* rhombohedral BaSrAsI [No. 160], (11-20) plane strained biaxially by -1.6%: DD-RSH-CAM calculated smallest valence-to-conduction band gap at the same k-point 2.474 eV
* rhombohedral Y2CrN [No. 166], (0001) plane strained biaxially by +1.5%: MS-B86bl net magnetization 0.81 μB/atom
* Ga2Al3As5 [I-4m2]: DD-PBE0+SOC calculated energy gap 1.78 eV
* monoclinic cadmium carbodiimide [No. 12]: DFT-LDA atomic volume 12.4 Å³ per atom [measured: CdCN2 (R-3m): volume = 13.10 Å³/atom (diffraction)]